Simulation summary

crystal & symmetry & system & experimental value & functional & remark & result \\
\hline
TiSnS4 & Pnc2, #30 & point defect Al_Sn, 1 out of 4 & - & LDA & doubtful: it includes the strain energy of another functional's geometry & substitutional energy -1.70 eV \\
ScGe3 & Cmcm, #63 & (001)-oriented surface, film thickness 3.8 Å & - & HSE06 & doubtful: it includes the strain energy of another functional's geometry & γ_surf 0.90 J/m² \\
InCdTiCl6 & P312, #149 & - & - & HSE06 & - & calculated HOMO-LUMO gap 2.550 eV; largest atomic spin magnetic moment 0.884 Bohr magnetons \\
EuCo2P2 & I4/mmm & - & a = 3.76, c = 11.337 Å (ThCr2Si2-type tetragonal, 300 K, powder XRD) & PBEsol & - & unit cell dimension a 3.804 Å; lattice constant c 9.669 Å \\
Sn2Ge3Se2Te3 & R3m & (11-20) surface, 4.2 Å film & - & HSE06 & - & calculated Eg^dir 1.416 eV \\
MnPd3Al4 & P4/mmm, #123 & - & - & r2SCAN+SOC & - & magnetization M 0.35 Bohr magnetons per atom \\
PdCu6 & P4/mmm, #123 & - & - & optPBE-vdW & - & mean density of states in a window of roughly ±0.4 eV centred on EF 0.299 states/eV per atom \\
Ba3AuGa & Fmmm, #69 & - & - & vdW-DF3-opt2 & - & mean density of states in a window of roughly ±0.4 eV centred on EF 0.855 states/eV per atom \\